Calculated properties

HSE06@PBE predicts that a sheet of Hf2ZrS6 (under an in-plane biaxial strain of -1%) has a calculated energy band gap of 1.93 eV. DFT (PBEsol) predicts that alpha-cristobalite-like carbon dioxide ((001) in-plane biaxial strain of -3.6%, no out-of-plane cell relaxation) has a conduction-band effective mass of 0.83 m0. PBE+D3(BJ) predicts that hexagonal ordered W0.5Mo0.5S2 (P-6m2) has a mean atomic volume of 17.3 Å3/atom. DFT (PBEsol) gives monoclinic ordered Ta0.5Nb0.5P (Pc) (ε_biax = -2% in the (001) plane) a mean atomic volume of 15.2 Å3/atom. DFT (PBE) predicts that Mn2PAs (Pmc21) (-1.5% biaxial strain in the (001) plane) has a total magnetic moment per atom of 0.76 μB/atom. MACE-MPA-0 (machine-learned potential) gives monoclinic ordered Hf0.25Zr0.75O2 (C2/c) a largest normal-mode wavenumber at the simulation cell's Brillouin-zone center of 682.6 cm^-1 and a total energy with respect to the P-4m2-ordered phase of -0.693 meV/atom. rSCAN gives rhombohedral PtCu4 (R-3m) ((0001) in-plane biaxial strain of +1.5%, no out-of-plane cell relaxation) a density of states N(E) averaged over approximately E_F ± 0.2 eV of 0.331 states/eV per atom. DFT (PBEsol) predicts that orthorhombic ordered AlP0.4As0.6 (Imm2) has a mean atomic volume of 21.9 Å3/atom. DFT-LDA predicts that orthorhombic Fe2PtNi (Pmm2) (ε_biax = -1% in the (010) plane) has a total magnetic moment per atom of 1.49 μB/atom. optB88-vdW predicts that 1T-titanium diselenide (at 2 gigapascals) has a mean atomic volume of 21.4 Å3/atom. Measurements on TiSe2 (P-3m1) at ambient pressure find a volume of 21.60 Å³/atom (diffraction). HSE03 gives cubic Sn3As2 (Pn-3m) (same cell size and shape as Zn3As2) a calculated energy band gap of 0.00 eV. BLYP gives tetragonal BaSrBiCl (P4/mmm) (remark: without LO-TO splitting) a highest phonon wavenumber at q = 0 (without LO–TO splitting) of 102 cm^-1. SevenNet-l3i5+D3(BJ) (machine-learned potential) predicts that orthorhombic cesium oxide (Pnnm) (remark: doubtful: it relaxed to a cell whose proportions differ from the given one's by over 8%) has an energy difference ΔE with respect to the R-3m phase of 59.22 meV/atom. DFT (PBE) predicts that tetragonal HfTeF2 (P4/mmm) (ε_biax = +2% in the (001) plane) has a calculated energy band gap of 0.23 eV. DFT (PBEsol) gives HfTi3O8 (P-42m) (remark: doubtful) a hole effective mass m_h* harmonically averaged over directions of 1.608 m0. DFT (r2SCAN) gives monoclinic CaZrPd4P4 (C2/m) (ε_biax = -1% in the (100) plane) a density of states N(E) averaged over approximately E_F ± 0.2 eV of 0.311 states/eV per atom, a strain energy of 1.384 meV/atom and an average in-plane normal stress (+ tensile, − compressive) of -1.313 GPa. MACE-MPA-0 (machine-learned potential) gives Ni3AuAg2 (P-3m1) a formation energy from the elements of 0.24 eV/atom. vdW-DF-cx gives orthorhombic ordered TaSi0.5Ge0.5 (Pmmm) a density of states N(E) averaged over approximately E_F ± 0.2 eV of 0.432 states/eV per atom. DFT (PBEsol) predicts that orthorhombic CsCuO2 (Cmcm) (ε_biax = -0.75% in the (001) plane) has a distance from O to its farthest first-shell neighbor of 1.827 Å and a (001) out-of-plane strain of 0.189 %. hybrid DFT (HSE06) gives monoclinic HfSSe (P2/m) ((100) in-plane biaxial strain of +2.25%, no out-of-plane cell relaxation) a calculated energy band gap of 1.32 eV. DFT (PBEsol) predicts that tetragonal TlInI2 (P4/mmm) has a mean atomic volume of 34.8 Å3/atom. DFT (PBEsol) predicts that SnSi11 (P-4m2) (+2% biaxial strain in the (001) plane) has a (001) out-of-plane strain of -1.682 %. DFT (PBEsol) predicts that Li2Sr2CTe (Pmn21) (-1.6% uniaxial strain along [100]) has a unit-cell parameter a of 4.044 Å, a lattice constant b of 7.530 Å, a lattice parameter c of 8.524 Å, a mass density of 4.206 g cm⁻³, a mean nearest-neighbour (NN) spacing of 2.523 Å and a shortest bond length from Te to its first coordination sphere of 2.759 Å. DFT (r2SCAN) gives orthorhombic Co4NiSi10 (Immm) a mean atomic volume of 12.5 Å3/atom.